First-principles data

* CdAl2O4 [Imma]: PBEsol B0 189 GPa
* Zr2Sn2S5Se3 [P3m1, No. 156]: PET-OMat-S+D3(BJ) (machine-learned potential) B0 40 GPa
* Fe3Ga2Si4 [Cmcm]: PBEsol B0 187 GPa
* Cd2Hg2STe3 [P3m1]: r2SCAN B0 42 GPa
* Sr4Bi2Se [I4/mmm, No. 139]: MACE-MPA-0 (machine-learned potential) B0 24 GPa
* HfSiC2 [P63mc]: PET-OMat-S (machine-learned potential) B0 160 GPa
* BeZn5S5Se [P3m1, No. 156]: PET-OMAD-S (machine-learned potential) B0 76 GPa
* Nb10Si6C [P-31m]: PET-OMat-S (machine-learned potential) B0 187 GPa
* HfZr2Pd4Ge2Si2 [Immm, No. 71]: r2SCAN B0 169 GPa
* KBiSTe [R3m, No. 160]: SevenNet-0 (machine-learned potential) B0 27 GPa
* Zn2SiSe4 [Fd-3m], on the lattice of Ni2SiSe4: optPBE-vdW B0 104 GPa
* MoWC2 [P-6m2, No. 187]: MACE-MPA-0 (machine-learned potential) B0 428 GPa; vs measured: Mo0.5W0.5C (alloy, P-6m2): bulk modulus = 399.9 GPa (in situ high-pressure XRD)
* WNi4Al [F-43m, No. 216], fixed WMn4Al cell: MACE-MPA-0 (machine-learned potential) B0 186 GPa
* BaZn2O3 [Immm]: rigid-ion Morse (force field) (remark: doubtful: it relaxed to a cell whose proportions differ from the given one's by over 8%) B0 122 GPa
* Ca2Se3 [P-1, No. 2]: LDA B0 50 GPa
* WMnGaC [P-6m2]: PET-OMat-S (machine-learned potential) B0 184 GPa